Experimentally, TaYO4 (P2/c) has an optical gap of 5.1 eV (at an unstated temperature, from absorption and luminescence, on a powder). According to r²SCAN, M'-TaYO$_{4}$ in No. 13 has a theoretical band gap of 4.57 eV.

According to HSE, triclinic TcAu$_{7}$HgSb$_{7}$F$_{48}$ in No. 2 has a theoretical band gap of 1.86 eV.

According to HSE, monoclinic Zn$_{4}$Mg$_{5}$O$_{9}$ in No. 12 has a theoretical band gap of 4.63 eV.

According to HSE, monoclinic Bi$_{7}$La$_{7}$NaIO$_{32}$ in No. 3 has a theoretical band gap of 2.32 eV.